Simulation summary

SiB in #160 was studied in r2SCAN+SOC, where its cell volume per atom equals 10.2 Å³ per atom.

Mn4InAl in #65 was studied in r²SCAN, where its cell volume per atom equals 12.6 Å³ per atom.

Within PET-OMat-S (machine-learned potential), Zr2AgAl3 in #166 is found to have a cell volume per atom of 18.0 Å³ per atom.

Within PET-OMAD-S (machine-learned potential), Ta4Nb4NiPd3 in I4mm (at 3 GPa) is found to have a cell volume per atom of 16.0 Å³ per atom.

Cd3Zn3S2Te4 in #8 (+0.5% equibiaxial strain in (001)) was studied in Stillinger-Weber (force field), where its cell volume per atom equals 28.0 Å³ per atom.

2H-ZnSe (+1% equibiaxial strain in (11-20)) was studied in GGA-PBEsol, where its cell volume per atom equals 22.7 Å³ per atom. As measured, unstrained ZnSe (P63mc) has a volume of 22.39 Å³/atom (diffraction).

Within r²SCAN, YNbO4 in #13 is found to have a cell volume per atom of 12.2 Å³ per atom. As measured, YNbO4 (C2/c) has a volume of 12.36 Å³/atom (diffraction).

SrInP in #156 was studied in PBEsol+D3(BJ), where its cell volume per atom equals 26.3 Å³ per atom.